How well do first-principles methods describe NaCoZr2F11 (C2/m)?

Volume: expt.: 13.98 Å³/atom (293 K, diffraction) | calculated: PBE+U 14.74 Å³/atom; PBEsol 14.15 Å³/atom; PBE 14.69 Å³/atom; PET-OMat-S (machine-learned potential) 14.75 Å³/atom; r²SCAN+U 14.26 Å³/atom